Calculated properties

Within r2SCAN, orthorhombic GeSiC in Ima2 (at 6 GPa) is found to have a longest Si bond length in the first coordination shell of 1.901 Å and a volume change of -5.040 %. tetragonal Ru$_5$NbC$_4$ in P4/mmm was studied in LAK, where its formation energy equals 0.78 eV atom⁻¹. Within HSE12, rhombohedral Ga$_2$In$_5$As$_7$ in R3m is found to have a computed direct band gap of 0.614 eV. orthorhombic Zn$_3$Mg$_2$S$_2$Se$_3$ in Imm2 (+2% biaxial strain in the (010) plane, other dimensions held) was studied in r2SCAN, where its hole effective mass m$_h$* harmonically averaged over directions equals 0.503 mₑ, its E$_{strained}$ − E$_{unstrained}$ equals 8.024 meV per atom and its mean biaxial stress (tension positive) equals 2.713 GPa. monoclinic MgCd$_3$S$_2$Te$_2$ in Pm was studied in r2SCAN, where its computed E$_{gap}$ equals 0.76 eV. Experimentally, unstrained BaAl2O4 (P6322) has a volume of 14.88 Å³/atom (diffraction). BaAl2O4 in P6322 (+2.4% uniaxial strain along [0001]) was studied in r2SCAN, where its atomic volume equals 15.1 Å3/atom. tetragonal CoPtFe$_3$Mn$_3$ in P4mm was studied in PET-OMat-S (machine-learned potential), where its min. optical phonon freq. at Γ (imag. as negative) equals 112.0 cm-1. Cs6TaNbPo8 in P-43m was studied in r2SCAN, where its strong-absorption onset (α = 10 μm⁻¹) equals 1.853 eV, its optical reflectivity at a wavelength of 589 nm equals 23.59 %, its optical constant n at 589 nm equals 2.715, its extinction coefficient k at 589 nm equals 0.643, its optical constant n at 193 nm equals 1.459 and its extinction coefficient k at 193 nm equals 1.176.